Calculated properties

compound, symmetry, method, cell volume per atom [Å³ per atom], experiment
thallium oxide Tl2O, R-3m, "PET-OMATPES (a learned potential that was trained on r2SCAN), at its own relaxed structure and not DFT's", 23.8, volume 22.51 Å³/atom (diffraction)
zinc bromide ZnBr2, I4_1/acd, r2SCAN-L, 30.7, volume 29.42 Å³/atom (diffraction)